formula	symmetry	system	theory	remark	result	experiment
SrRuO3	I4/mcm	+1.2% uniaxial strain along [110]	DFT-LDA	-	density of states within about 0.2 eV of the Fermi level 0.843 states/eV per atom; spin polarisation near the Fermi level -14.46 %; largest spin moment on one atom 0.416 μB; energy relative to the unstrained cell 0.664 meV/atom; uniaxial stress, positive in tension 1.579 GPa	unstrained SrRuO3 (Pnma): ordered moment 1.4 μB (for Ru, neutron powder diffraction)
Ag2Li2PF	P4mm	at 10 GPa	r²SCAN	-	density of states within about 0.2 eV of the Fermi level 0.248 states/eV per atom	-
NbTaZr2S4Se4	-	ultrathin sheet	r²SCAN	doubtful	density of states within about 0.2 eV of the Fermi level 0.465 states/eV per atom	-
Ti2VCu3	P3m1	at 2 GPa	WC	-	density of states within about 0.2 eV of the Fermi level 0.860 states/eV per atom	-
trigonal Si5C4Ge	P3m1	12 GPa	GFN1-xTB (tight binding)	doubtful: it relaxed to a cell whose proportions differ from the given one's by over 8%	density of states within about 0.2 eV of the Fermi level 0.100 states/eV per atom	-
monoclinic CoPt	C2/m	-	DFT-LDA	-	density of states within about 0.2 eV of the Fermi level 1.009 states/eV per atom; mean Fermi velocity 3.143 10⁵ m/s; spin polarisation near the Fermi level -64.59 %; largest spin moment on one atom 1.939 μB	CoPt (P4/mmm): ordered moment 1.7 μB (for Co, on a powder)
SiGe	R-3m	-	rev-vdW-DF2	-	density of states within about 0.2 eV of the Fermi level 0.455 states/eV per atom; mean Fermi velocity 11.04 10⁵ m/s	-
tetragonal RuWN	P4/nmm	-2.4% axial strain in the [100] direction	vdW-DF-cx	-	density of states within about 0.2 eV of the Fermi level 0.719 states/eV per atom	-